First-principles data

compound & space group & case & theory & remark & result & experiment \\
\hline
ordered Ta$_{0.5}$Nb$_{0.5}$P & Imm2 & +3% uniaxial strain along [010] & MACE-MPA-0+D3(BJ) (machine-learned potential) & - & V/N 15.2 A^3/atom & - \\
Ag$_3$LiZn$_2$S$_4$ & Imm2 & at 5 GPa & RPBE & doubtful: the gap is so narrow that the bands may be inverted & hole effective mass m$_h$* harmonically averaged over directions 0.498 m_0 & - \\
ZrTi$_2$N$_3$ & P2/m & - & PET-OMAD-S (machine-learned potential) & - & G$_{VRH}$ 147.0 GPa; isotropic Young's modulus in the Voigt–Reuss–Hill (VRH) scheme 370.9 GPa & - \\
Pd3NiGe2Si2 & Pm & - & GGA-PBE & - & mean density of states in a window of roughly ±0.2 eV centred on E$_F$ 0.265 states/eV per atom & - \\
Zn2TeSe & P-4m2 & +0.5% biaxial strain in the (100) plane & PET-MAD-S 1.6 (machine-learned potential) & - & V/N 25.7 A^3/atom & - \\
WMo$_3$S$_4$Te$_4$ & Pm & +1.5% biaxial strain in the (001) plane & DFT-LDA & - & calculated energy gap 0.00 eV & - \\
In$_5$GaSbBi$_5$ & Pmm2 & +2% uniaxial strain along [010], other dimensions held & PBE+D3(BJ) & - & calculated energy gap 0.00 eV & - \\
Ge & I4/mmm & - & GGA-PBEsol & doubtful & G$_{VRH}$ 36.39 GPa; isotropic Young's modulus in the Voigt–Reuss–Hill (VRH) scheme 91.26 GPa; C$_{11}$ 103.1 GPa; C$_{12}$ 42.30 GPa; C$_{13}$ 34.01 GPa; C$_{33}$ 130.3 GPa & Ge (Fd-3m): shear modulus = 54.5 GPa (isotropic aggregate from single-crystal elastic constants), Young's modulus = 138 GPa \\
Zn2VGe2 & Imm2 & - & WC & doubtful: it includes the strain energy of another functional's geometry & E$_f$ 0.11 eV atom⁻¹ & - \\
NbSn$_3$S$_4$Se$_4$ & Pm & - & PBE+D3(BJ) & - & E$_f$ -0.39 eV atom⁻¹ & - \\
Sn$_3$S$_2$Se & P$\bar{3}$m1 & - & r2SCAN meta-GGA & - & V/N 25.4 A^3/atom & - \\
cubic SrSnO3 & Pm-3m & at 5 GPa & GGA-PBEsol & - & V/N 13.0 A^3/atom & SrSnO3 (Pnma) at ambient pressure: volume = 13.13 Å³/atom (diffraction) \\